Calculated properties

HSE06 gives ordered Hg0.25Cd0.75Te in Cm a computed band gap of 1.0 eV. Experimentally, Hg0.25Cd0.75Te (alloy, F-43m) has an optical gap of 1.15 eV (film, electrodeposited as x = 0.72, annealed at 300 C with Hg loss, optical absorption).
HSE06 gives the Ag2ZrCl6(11-20) surface in R-3 (thickness t = 9.9 Å) a computed band gap of 3.8 eV.
HISS gives the (110) surface of Rh3Pd in P4/mmm (3.8 Å film) a computed band gap of 0.0 eV.
PBEsol gives the BaZnGe(11-20) surface in P6_3/mmc (thickness t = 6.6 Å) a computed band gap of 0.0 eV.
HSE06 gives the CoNi3(11-20) surface in P-6m2 (thickness t = 4.9 Å) a computed band gap of 0.0 eV.
LAK gives La2PdN2 in I4/mmm a computed band gap of 0.5 eV.
HSE06 predicts that the MoRh2(100) surface in Pnma (thickness t = 7.1 Å) has a computed band gap of 0.0 eV. Experiment gives bulk MoRh2 (ε, hexagonal, P63/mmc) a band gap of 0 eV (a metal, no gap).
r2SCAN+D3(BJ)-ATM predicts that the Sc3Ir2Zn(101) surface in P4/mmm (thickness t = 6.1 Å) has a computed band gap of 0.0 eV.
vdW-DF-cx gives the La3Rh2In3(10-10) surface in P-62m (thickness t = 13.2 Å) a computed band gap of 0.0 eV.
HISS predicts that the TaFePt2(100) surface in I4/mmm (thickness t = 5.7 Å) has a computed band gap of 0.0 eV.
TM gives the (110) surface of Ta2Pd3 in I4/mmm (7.9 Å film) a computed band gap of 0.0 eV.
HSE06 predicts that the Ni4Cu3Zn(100) surface in I4/mmm (thickness t = 5.9 Å) has a computed band gap of 0.0 eV.
HISS+SOC gives a sheet of ScTaO4 in P2/m (3 layers) a computed band gap of 5.9 eV.
HSE06 predicts that CdZn4S2Te3 in Cm has a computed band gap of 1.8 eV.
HSEsol gives the ordered Hf2.5Ti0.5Rh2(101) surface in P4/mmm (thickness t = 9.6 Å) a computed band gap of 0.0 eV.
PBEsol predicts that a (110) film of Pd2AuZn (about 9 Å thick, with Ag for the outermost Au) has a computed band gap of 0.0 eV.
TM predicts that the platinum(0001) surface in P6_3/mmc (thickness t = 11.5 Å) has a computed band gap of 0.0 eV. Experimentally, bulk Pt (Fm-3m) has a band gap of 0 eV (a metal, no gap).
HSE06 gives the AlGeP(11-20) surface in P3m1 (thickness t = 3.9 Å) a computed band gap of 1.6 eV.
r2SCAN predicts that Zr2AgAl in I4/mmm has a computed band gap of 0.0 eV.
HSE12s predicts that a thin (010)-oriented layer of Al2BAs3 (≈11-Å-thick layer with the outermost As substituted by Sb, indices in the ordered crystal's lattice basis) has a computed band gap of 0.0 eV.
r2SCAN predicts that a thin (100)-oriented layer of ordered Hf0.5Zr0.5Zn2 (~8 Å thick ({11-20} of the parent hexagonal lattice), outermost Zn replaced by Li) has a computed band gap of 0.0 eV.
HSE06 gives HfTiTaPd in P4mm a computed band gap of 0.0 eV.
WC gives Cu2SiSeTe2 in Cmc2_1 a computed band gap of 0.4 eV.
PBEsol+DMFT gives LaNi2AsN in Cmcm a computed band gap of 0.0 eV. Measurements on LaNi2AsN (Cmcm) find a band gap of 0 eV (metallic, no gap).
DD-r2SCANH gives lithium cyanide in Pnma a computed band gap of 10.4 eV.
PBEsol predicts that the Ga2Al2N3P(11-20) surface in R3m (thickness t = 4.9 Å) has a computed band gap of 0.8 eV.
HSE06 gives the TaNb2Si2(100) surface in P4/mbm (thickness t = 10.0 Å) a computed band gap of 0.0 eV.
HSE06 gives the Au4In2Sb(11-20) surface in R-3m (thickness t = 7.2 Å) a computed band gap of 0.0 eV.
MGGAC gives ordered In0.4Al0.6Sb in I-4m2 a computed band gap of 1.8 eV.
WC gives BPSe4 in I-4 a computed band gap of 1.3 eV.
HSE12s gives the (001) surface of Y3Cu2Zn4 in C2/m (22.7 Å film) a computed band gap of 0.0 eV.
HISS gives NaAg11Sb4O16 in P2 a computed band gap of 2.0 eV.